| Compound | Space group | System | Functional | Result | experimental value |
|---|---|---|---|---|---|
| InGaNSb | R3m | - | MACE-MPA-0 (machine-learned potential) | elastic constant C44 23.08 GPa | - |
| cinnabar-type HgTe | - | - | DFT (PBEsol) | mean atomic volume 30 Å³/atom | HgTe (F-43m): volume 33.85 Å³/atom (diffraction) |
| ordered K0.5Li0.5TaO3 | No. 155 | - | HSE06@PBE | theoretical VBM–CBM gap 4.4 eV | - |
| intermetallic Hf4AuCu | No. 12 | biaxially strained by -1% in the (001) plane | DFT (PBE) | electronic DOS in a window of about ±0.2 eV centered on the Fermi energy 0.495 states/eV per atom; energy difference ΔE with respect to the unstrained lattice 2.563 meV/atom; mean in-plane stress σ_∥ (positive = tensile) -1.969 GPa | - |